Formula  Symmetry  Case  Theory  Result  lab value
Fe3Co2  Fmmm, no. 69  -  DFT-PBEsol  a 2.784 Å; lattice constant b 3.945 Å; unit cell dimension c 19.77 Å; volumetric mass density 8.731 g/cm^3; nearest-neighbor distance averaged over all atoms 2.407 Å; shortest center-to-vertex distance in the Co coordination polyhedron 2.405 Å  -
Cu2InAlO4  P-3m1, no. 164  -  DFT-PBE  a 3.111 Å; unit cell dimension c 11.67 Å; volumetric mass density 5.654 g/cm^3; nearest-neighbor distance averaged over all atoms 1.920 Å  -
Li2La2Ti3O10  I4/mmm  at 4 GPa  DFT-PBEsol  a 3.823 Å; unit cell dimension c 25.57 Å; volumetric mass density 5.290 g/cm^3; nearest-neighbor distance averaged over all atoms 1.961 Å; shortest center-to-vertex distance in the Li coordination polyhedron 1.983 Å; longest center-to-vertex distance in the Li coordination polyhedron 1.983 Å  Li2La2Ti3O10 (I4/mmm) at ambient pressure: a = 3.83, c = 26.56 Å (powder X-ray diffraction)
TiSeS  P-3m1, no. 164  uniaxial strain ε = -0.8% along [11-20]  PBE+D3(BJ)  a 3.409 Å; unit cell dimension c 11.41 Å; volumetric mass density 4.619 g/cm^3; nearest-neighbor distance averaged over all atoms 2.471 Å; shortest center-to-vertex distance in the Se coordination polyhedron 2.525 Å; longest center-to-vertex distance in the Se coordination polyhedron 2.530 Å  -
ordered In0.5Ga0.5Te  P-6m2, no. 187  (0001) biaxial strain, ε = +0.8%  PBE+D3(BJ)  a 4.215 Å; unit cell dimension c 17.04 Å; volumetric mass density 5.571 g/cm^3; nearest-neighbor distance averaged over all atoms 2.695 Å; shortest center-to-vertex distance in the Te coordination polyhedron 2.720 Å; longest center-to-vertex distance in the Te coordination polyhedron 2.832 Å  -
WTiC  Pna2_1, no. 33  -  DFT-PBE  a 5.258 Å; lattice constant b 6.036 Å; unit cell dimension c 4.772 Å; volumetric mass density 10.69 g/cm^3; nearest-neighbor distance averaged over all atoms 2.109 Å; shortest center-to-vertex distance in the W coordination polyhedron 2.106 Å  -
NdLu2CrSe6  P2_1/m, no. 11  -  DFT-PBE  a 11.17 Å; lattice constant b 3.994 Å; unit cell dimension c 11.48 Å; β (conventional cell) 108.7 deg  -
ordered Ge0.2Si0.8C  P3m1, no. 156  (0001) biaxial strain, ε = -0.5%  DFT-PBEsol  a 3.093 Å; unit cell dimension c 12.74 Å; volumetric mass density 3.853 g/cm^3; nearest-neighbor distance averaged over all atoms 1.891 Å; shortest center-to-vertex distance in the C coordination polyhedron 1.882 Å; longest center-to-vertex distance in the C coordination polyhedron 1.985 Å  -
HfSi5N8  F-43m, no. 216  -  DFT-PBEsol  a 8.001 Å; volumetric mass density 5.589 g/cm^3; nearest-neighbor distance averaged over all atoms 1.859 Å  -
NiFe  P2/m, no. 10  -  DFT-PBE  a 4.392 Å; lattice constant b 2.514 Å; unit cell dimension c 8.332 Å; volumetric mass density 8.392 g/cm^3; nearest-neighbor distance averaged over all atoms 2.493 Å; β (conventional cell) 99.75 deg  NiFe (tetrataenite, P4/mmm): density = 8.28 g/cm³
Tb2Mn2O7  Fd-3m  -  PBE+U  a 10.06 Å  a = 9.972 Å
CuO  P42/mmc  +1.2% uniaxial strain along [001]  DFT-PBE  a 2.937 Å; unit cell dimension c 5.223 Å; volumetric mass density 5.865 g/cm^3; nearest-neighbor distance averaged over all atoms 1.965 Å; shortest center-to-vertex distance in the O coordination polyhedron 1.965 Å; longest center-to-vertex distance in the O coordination polyhedron 1.965 Å  unstrained CuO (C2/c): density = 6.569 g/cm³ (298 K)
Be4TeO7  F-43m, no. 216  12 GPa  DFT-PBEsol  a 7.465 Å; volumetric mass density 4.401 g/cm^3; nearest-neighbor distance averaged over all atoms 1.624 Å; shortest center-to-vertex distance in the Te coordination polyhedron 1.903 Å; longest center-to-vertex distance in the Te coordination polyhedron 1.903 Å; volume change -5.412 %  Be4TeO7 (F-43m) at ambient pressure: a = 7.577 Å (diffraction); Be4TeO7 (cubic, F-43m) at ambient pressure: density = 4.2 g/cm³ (powder, measured density)
Ni2Ti2N3F3  R3, no. 146  (0001) biaxial strain, ε = -1%  DFT-PBE  a 5.121 Å; unit cell dimension c 14.99 Å; volumetric mass density 4.567 g/cm^3; nearest-neighbor distance averaged over all atoms 1.959 Å; shortest center-to-vertex distance in the Ti coordination polyhedron 1.911 Å; longest center-to-vertex distance in the Ti coordination polyhedron 2.084 Å  -
CsPbCl3 (cesium lead trichloride)  R3m, no. 160  (0001) biaxial strain, ε = +1%  DFT-PBEsol  a 8.017 Å; unit cell dimension c 9.579 Å; volumetric mass density 4.171 g/cm^3; nearest-neighbor distance averaged over all atoms 3.020 Å; shortest center-to-vertex distance in the Cs coordination polyhedron 3.858 Å; longest center-to-vertex distance in the Cs coordination polyhedron 4.030 Å  unstrained CsPbCl3 (cubic perovskite, Pm-3m): density = 4.168 g/cm³ (323 K, X-ray)
Zr2NbO6  P-3m1, no. 164  (0001) biaxial strain, ε = +2%  DFT-PBE  a 3.654 Å; unit cell dimension c 8.550 Å; volumetric mass density 6.239 g/cm^3; nearest-neighbor distance averaged over all atoms 2.166 Å; shortest center-to-vertex distance in the Nb coordination polyhedron 2.118 Å; longest center-to-vertex distance in the Nb coordination polyhedron 2.200 Å  -
GeSi11C2  R3m  -1.2% biaxial strain in the (0001) plane  DFT-PBEsol  a 3.588 Å; unit cell dimension c 63.93 Å; volumetric mass density 2.835 g/cm^3; nearest-neighbor distance averaged over all atoms 2.153 Å; shortest center-to-vertex distance in the Ge coordination polyhedron 2.298 Å; longest center-to-vertex distance in the Ge coordination polyhedron 2.376 Å  -
CeOTe  P3m1, no. 156  (11-20) biaxial strain, ε = +0.8%  DFT-PBE  a 3.873 Å; unit cell dimension c 17.93 Å; volumetric mass density 6.110 g/cm^3; nearest-neighbor distance averaged over all atoms 2.655 Å; shortest center-to-vertex distance in the O coordination polyhedron 2.277 Å; longest center-to-vertex distance in the O coordination polyhedron 2.402 Å  -
SnPt2Se6  P-3m1, no. 164  uniaxial strain ε = +2% along [0001]  PBE+D3(BJ)  a 3.784 Å; unit cell dimension c 15.92 Å; volumetric mass density 8.264 g/cm^3; nearest-neighbor distance averaged over all atoms 2.593 Å; shortest center-to-vertex distance in the Pt coordination polyhedron 2.525 Å; longest center-to-vertex distance in the Pt coordination polyhedron 2.535 Å  -
Al3Ti2N3O4  I-4m2, no. 119  8 GPa  DFT-PBEsol  a 3.714 Å; unit cell dimension c 17.85 Å; volumetric mass density 3.812 g/cm^3; nearest-neighbor distance averaged over all atoms 1.892 Å; mean first-shell distance ⟨R⟩ for the Al site 2.539 Å  -
Nb2CN  Pm  -  DFT (r2SCAN)  a 6.293 Å; lattice constant b 3.147 Å; unit cell dimension c 8.934 Å; volumetric mass density 7.953 g/cm^3; nearest-neighbor distance averaged over all atoms 2.186 Å; β (conventional cell) 90.22 deg  -
CoPd2NiGe4  Pm  -  DFT-PBE  a 5.614 Å; lattice constant b 3.446 Å; unit cell dimension c 6.183 Å; volumetric mass density 8.621 g/cm^3; nearest-neighbor distance averaged over all atoms 2.410 Å; β (conventional cell) 90.03 deg  -
BaPt5  P6/mmm, no. 191  (0001) biaxial strain, ε = -1%  DFT (r2SCAN)  a 5.527 Å; unit cell dimension c 4.349 Å; volumetric mass density 16.06 g/cm^3; nearest-neighbor distance averaged over all atoms 2.779 Å; shortest center-to-vertex distance in the Pt coordination polyhedron 2.697 Å; longest center-to-vertex distance in the Pt coordination polyhedron 2.764 Å  unstrained BaPt5 (CaCu5 type, P6/mmm): density = 16.21 g/cm³ (X-ray density, X-ray powder diffraction); unstrained BaPt5 (P6/mmm): a = 5.51, c = 4.34 Å (quoted from Pearson's handbooks)
ordered W0.5Mo0.5  Cmme, no. 67  (010) biaxial strain, ε = -2%  DFT-PBE  a 3.105 Å; lattice constant b 4.570 Å; unit cell dimension c 8.800 Å; volumetric mass density 14.88 g/cm^3; nearest-neighbor distance averaged over all atoms 2.686 Å; shortest center-to-vertex distance in the Mo coordination polyhedron 2.679 Å  -